| compound | space group | case | functional | remark | result | measured |
|---|---|---|---|---|---|---|
| Zn<sub>3</sub>Al<sub>2</sub>O<sub>6</sub> | R3m | - | DFT-HSE06 | - | computed minimum direct energy gap 3.470 eV | - |
| barium zincate (BaZnO<sub>2</sub>) | P3<sub>1</sub>21 | +2% axial strain along [0001] at fixed cross-section | r2SCANh | - | computed minimum direct energy gap 3.600 eV | - |
| Ga2Si4O11 | P-1 | - | HSE06+D3 | - | computed minimum direct energy gap 5.623 eV | - |
| cubic nitrogen dioxide | - | - | CAM-B3LYP | - | computed minimum direct energy gap 7.592 eV | - |
| C<sub>10</sub>H<sub>16</sub>N<sub>2</sub>O<sub>2</sub> | P-1 | at p = 0.5 GPa | HISS | - | computed minimum direct energy gap 4.556 eV | - |
| ordered AgAl<sub>0.25</sub>Ga<sub>0.75</sub>S<sub>2</sub> | C2 | - | PBEsol+D3 | - | computed minimum direct energy gap 1.164 eV | - |
| Pb<sub>4</sub>GeSe<sub>3</sub>Te<sub>2</sub> | R-3m | - | mBEEF | - | computed minimum direct energy gap 0.552 eV | - |
| C<sub>3</sub>H<sub>3</sub>FN<sub>2</sub>O<sub>3</sub> | P2<sub>1</sub>/m | - | HSE12+SOC | - | computed minimum direct energy gap 5.098 eV | - |
| indium disilicate (In<sub>2</sub>Si<sub>2</sub>O<sub>7</sub>) | C2/m | (010) biaxial strain, ε = -1.5% | DD-RSH-CAM | - | computed minimum direct energy gap 6.681 eV | - |
| YIn<sub>3</sub>Ge<sub>4</sub>O<sub>14</sub> | R-3m | - | DFT-HSE06 | - | computed minimum direct energy gap 3.568 eV | - |
| K<sub>4</sub>InBrCl<sub>4</sub> | Cm | (001) biaxial strain, ε = +1.2% | GLLB-SC | - | computed minimum direct energy gap 5.291 eV | - |
| cadmium telluride (CdTe) | - | - | DFT-HSE06 | - | computed minimum direct energy gap 1.505 eV | band gap 1.45 eV (bulk) |
| Zn<sub>3</sub>S<sub>2</sub>Se | P6<sub>3</sub>mc | at p = 8 GPa | DFT-HSE06 | - | computed minimum direct energy gap 3.228 eV | - |
| CdTiSO<sub>6</sub> | P-31c | - | DD-RSH-CAM | - | computed minimum direct energy gap 5.536 eV | - |
| BaAu<sub>2</sub>GeS<sub>2</sub>Se<sub>2</sub> | P2<sub>1</sub>2<sub>1</sub>2 | at the lattice parameters of SrAu<sub>2</sub>GeS<sub>2</sub>Se<sub>2</sub> | M06-2X | - | computed minimum direct energy gap 3.940 eV | - |
| ordered In<sub>0.25</sub>Al<sub>0.75</sub>P | Amm2 | - | GW (G0W0@LDA) | - | computed minimum direct energy gap 2.197 eV | - |
| zinc metagermanate (ZnGeO<sub>3</sub>) | R-3c | at the lattice parameters of ZnSnO<sub>3</sub> | DFT-HSE06 | - | computed minimum direct energy gap 1.635 eV; directionally averaged hole effective mass (harmonic mean) 3.509 m₀ | - |
| NiZnC<sub>4</sub>N<sub>4</sub> | P4<sub>2</sub>/mcm | at p = 6 GPa | DFT-HSE06 | - | computed minimum direct energy gap 4.942 eV | - |
| Cu<sub>4</sub>AlGa<sub>2</sub>BS<sub>8</sub> | C2 | (001) biaxial strain, ε = -1% | DFT-HSE06 | - | computed minimum direct energy gap 2.839 eV | - |
| GaAl<sub>2</sub>As<sub>3</sub> | P3m1 | +3.6% biaxial strain parallel to (0001), zero out-of-plane strain | BLYP | - | computed minimum direct energy gap 0.548 eV | - |
| ordered MoTe<sub>1.25</sub>S<sub>0.75</sub> | Cm | - | DD-r2SCANH | - | computed minimum direct energy gap 1.330 eV | - |
| Ga<sub>2</sub>TeSe<sub>4</sub> | I4/m | [001] axis strained uniaxially by +2% | CAM-B3LYP | - | computed minimum direct energy gap 4.988 eV; strain-induced change in total energy 2.460 meV per atom; uniaxial stress σ (positive in tension) 1.512 GPa | - |
| CsNa2As | R-3m | - | HSEsol | - | computed minimum direct energy gap 0.659 eV; directionally averaged hole effective mass (harmonic mean) 0.314 m₀ | - |
| α-SnSe | Pnma | +1.5% uniaxial strain along [001] | r2SCANh | - | computed minimum direct energy gap 1.591 eV | unstrained SnSe (orthorhombic layered, Pnma): smallest direct gap 1.06 eV (single crystal, 300 K, spectroscopic ellipsometry) |
| NbNO<sub>2</sub>F<sub>6</sub> | C2/m | - | r2SCAN+D3(BJ) | doubtful | computed minimum direct energy gap 4.244 eV | - |
| Pb<sub>3</sub>CdSe<sub>4</sub> | Amm2 | at p = 4 GPa | GW (G0W0@HSE06) | - | computed minimum direct energy gap 1.149 eV; median ħω of optical transitions 3.353 eV | - |
| rubidium oxide (Rb<sub>2</sub>O) | Pnma | at the lattice parameters of K<sub>2</sub>O | DFT-HSE06 | - | computed minimum direct energy gap 4.416 eV | - |
| KVCl<sub>6</sub> | F-43m | [111] axis strained uniaxially by +1% | DFT-HSE06 | - | computed minimum direct energy gap 2.010 eV; strain-induced change in total energy 0.035 meV per atom; uniaxial stress σ (positive in tension) 0.062 GPa | - |
| KAgPtF<sub>6</sub> | P312 | (0001) biaxial strain, ε = -2% | vdW-DF | - | computed minimum direct energy gap 2.040 eV | - |
| C<sub>4</sub>H<sub>8</sub>N<sub>10</sub>O<sub>8</sub> | P-1 | (001) biaxial strain, ε = +3% | DD-r2SCANH | - | computed minimum direct energy gap 5.512 eV | - |
| Pb2CdBeS4 | P3m1 | on the lattice of Pb2CdBeSe4 | r2SCANh | - | computed minimum direct energy gap 1.954 eV | - |
| rock-salt tin telluride | - | - | HSE12 | - | computed minimum direct energy gap 0.306 eV | band gap 0.18 eV (rock salt) |